Computed values

NiGa₂ (Pmm2) / DFT (r2SCAN) / formation energy from the elements -0.3 eV per atom
LiMg2GaTe4 (Pmn21) / r²SCAN+rVV10 / density ρ 4.17 g/cc / energy relative to competing phases 10 meV per atom / cohesion energy 3.15 eV per atom
Ta2Sn2C (P-3m1) / DFT (r2SCAN) / formation energy from the elements -0.2 eV per atom
Li₆Ca₃MgP₂N₈(1 0 1̄) (P1) / DFT (r2SCAN) / surface energy σ 1.0 J m-2
CrSbSe3 (Pnma) / r²SCAN+rVV10 / total magnetic moment per atom 0.6 Bohr magnetons per atom [experimental value: net moment 0.6 μB/atom (at 1.8 K, by magnetometry, on a polycrystal)]
CoGaAl (Pnma) / DFT (r2SCAN) / incompressibility 115 GPa
Sr2ZrTiN4 (P4mm) / hybrid DFT (HSE06) / calculated Eg 2.0 eV
CsPd₂As₂ (Pnma) / DFT (r2SCAN) / total magnetic moment per atom 0.0 Bohr magnetons per atom
Zr₃Te₄ (P3̄m1) / r²SCAN+rVV10 / shear modulus of elasticity 33 GPa / Young's modulus E 82 GPa
Y₂NiBi₂(011̄2) (R3m), spin-restricted / r²SCAN+rVV10 / surface energy σ 1.3 J m-2
hexagonal gallium monosulfide / hybrid DFT (HSE06) / calculated Eg 2.3 eV [experimental value: band gap 2.5 eV]
Ca₇Cu₈MgO₁₆ (P4̄m2) / hybrid DFT (HSE06) / total magnetic moment per atom 0.0 Bohr magnetons per atom